Calculated properties

RbAg₂AuSe₂ in C2/m, monoclinic was studied in PBEsol, where its incompressibility equals 14 GPa.
Within HSE06, neutral V_Ti (site 3 of 4) in Ti₃Te₅ in P-1, triclinic (32-atom cell) is found to have a near-Fermi-level density of states (DOS, window half-width ≈ 0.4 eV) of 0.425 states/eV per atom.
Within r2SCAN+SOC, a (010)-oriented Hf₃Se surface in Cmcm, orthorhombic (10.2 Å film) is found to have a vacuum work function of 3.80 eV.
Rh_Pt in Sr₃ZnPtO₆ in R-3c, rhombohedral (1 in 4) was studied in LDA, where its calculated widest band gap in the vicinity of the Fermi level equals 2.250 eV and its calculated energy gap between occupied and unoccupied states equals 0.000 eV.
Experiment gives NaSbS2 (P-1) a volume of 23.95 Å³/atom (diffraction). Within optB88-vdW, NaSbS₂ in C2/m, monoclinic is found to have a volume of 23.0 A^3/atom.
Ca substituting for Rb in RbKAgP in Amm2 (1 in 8) was studied in r²SCAN, where its unit cell dimension a equals 5.970 Å, its lattice parameter b equals 10.03 Å, its cell parameter along the c axis equals 7.768 Å, its average distance from the dopant site to its 15 nearest neighbors equals 3.682 Å and its per-atom volume change ΔV/V0 equals -2.503 %.
Within MACE-MPA-0 (machine-learned potential), AlPtNi₁₂Cu₂ in I4/mmm, tetragonal is found to have a VRH shear modulus G of 81.81 GPa, an isotropic Young's modulus in the Voigt–Reuss–Hill (VRH) scheme of 214.2 GPa, a highest Γ-point phonon frequency of the simulation cell of 301.3 cm⁻¹, an E_mix (ref. PtNi₆Cu and AlNi₆Cu, both P4/mmm) of -1.185 meV per atom, an isotropic Poisson ratio (VRH) of 0.309 and a longitudinal sound velocity vl (polycrystalline) of 5.573 km/s.
Within r²SCAN, a (11-20)-oriented CoCu₅Al surface in R3m, rhombohedral (5.1 Å film) is found to have a magnetic moment of 0.28 μB/atom.